DFT results

[r²SCAN] YMgPt2Al2 (space group P-3m1, trigonal): volume = 18.2 Å³ per atom
[r²SCAN] NaLiScF5 (space group C2/c, monoclinic): volume = 13.1 Å³ per atom
[r2SCAN+rVV10] KHgAlBr4 (space group Imma, orthorhombic): volume = 36.0 Å³ per atom
[r²SCAN] TiFeRuRh (space group F-43m, cubic): volume = 13.9 Å³ per atom
[r2SCAN+rVV10] α-strontium dibromide: volume = 31.6 Å³ per atom [measured: volume 32.08 Å³/atom (diffraction)]
[r²SCAN] Ba3Ni2Al2 (space group Pbcm): volume = 27.4 Å³ per atom
[r²SCAN] NaMnHfS4 (space group Cm): volume = 22.1 Å³ per atom
[r²SCAN] CaAu2ZnAl2 (space group P-3m1, trigonal): volume = 19.4 Å³ per atom
[r2SCAN+rVV10] Rb5AuI4 (space group I4/mmm, tetragonal): volume = 47.2 Å³ per atom
[r²SCAN] BaSr2TeO6 (space group R-3): volume = 16.2 Å³ per atom
[r2SCAN+U] LiFeBO3 (space group P1): volume = 9.8 Å³ per atom [measured: LiFeBO3 (P21/c): volume 9.70 Å³/atom (293 K, diffraction)]
[r²SCAN] TiNb2In (space group P4/mmm): volume = 18.3 Å³ per atom